Calculations on WS2 (tungsten disulphide) (P63/mmc, no. 194) (+1.5% biaxial strain in the (0001) plane) with HSE06@PBE yield a computed band gap of 1.33 eV. Measurements on WS2 (P63/mmc) find a band gap of 1.3 eV (single crystal, p-type).
With PET-OMat-S (machine-learned potential), we obtain for Nb1 O8 Ti1 V2 (Pm, no. 6) (remark: doubtful: it relaxed to a cell whose proportions differ from the given one's by over 8%; without LO-TO splitting) a highest zone-center phonon frequency of 855 cm⁻¹.
Calculations on Cd7SSe6 (Imm2) with PBE+D3(BJ) yield a volume of 28.3 Å³ per atom.
With B3PW91, we obtain for As1 B1 In1 P1 (R3m, no. 160) (remark: doubtful: the step to a band edge, which was taken from another method's bands, may not hold here) a computed smallest direct gap of 1.184 eV.
Calculations on Ge6 Se7 Sn2 Te1 (Pm, no. 6) (+3% biaxial strain in the (001) plane, other dimensions held) with r²SCAN yield a computed band gap of 0.82 eV.
With revPBE, we obtain for Ag5 Au1 Sn2 (Pmm2, no. 25) a density of states within about 0.2 eV of the Fermi level of 0.296 states/eV per atom.
With GGA-PBEsol, we obtain for MgZnO2 (Pmc21) (on the lattice of CdZnO2) a computed smallest direct gap of 1.498 eV. Experimentally, MgZnO2 (alloy, P63mc) has a band gap of 4.5 eV (film).
Calculations on Al2 Ga1 In1 N4 (I-4, no. 82) (at 10 GPa) with HSE06@PBE yield a computed band gap of 3.65 eV.
With GGA-PBE, we obtain for a free-standing 2D crystal of WTe2 (tungsten telluride) (-1.6% biaxial strain in its plane) a work function of 4.24 eV.
With WC, we obtain for Co1 Mn1 Ni1 Pt1 (Pmmm, no. 47) a net magnetic moment of 1.09 μB per atom.
With PET-OMat-S (machine-learned potential), we obtain for ordered Co2Ge0.5Si0.5 (R-3m, no. 166) a volume of 12.8 Å³ per atom.
Calculations on Al1 Ga2 In1 S6 (R3, no. 146) (+3% uniaxial strain along [11-20]) with PBE+D3 yield a hole mass (harmonic mean over directions) of 0.644 m_e, an energy relative to the unstrained cell of 4.801 meV/atom and a uniaxial stress, positive in tension of 2.626 GPa.